Calculated properties

| formula | symmetry | system | method | electron effective mass [m_0] | experimental value |
|---|---|---|---|---|---|
| Sn3BaO4 | Cm | at 2 GPa | rev-vdW-DF2 | 0.42 | - |
| wurtzite indium phosphide | - | (11-20) biaxial strain, ε∥ = -3%, ε⊥ = 0 | PBE+D3 | 0.08 | InP (P63mc): electron mass = 0.078 m_e (nanostructure, along c, magneto-photoluminescence up to 29 T) |
| Y4GaN5 | R3m | - | PBE | 0.21 | - |
| InBN2 | R3m | - | PW91 | 0.15 | - |